First-principles data

Formula, Symmetry, System, Functional, Result, experiment
Pu2O3, P-3m1, -, DFT-PBEsol, atomic volume 14.0 Å³ per atom, volume 15.21 Å³/atom (diffraction)
W2MoCrN4, P-6m2, "neutral C interstitial, 32-atom cell", MGGAC, density of states within about 0.4 eV of the Fermi energy 0.507 states/eV per atom, -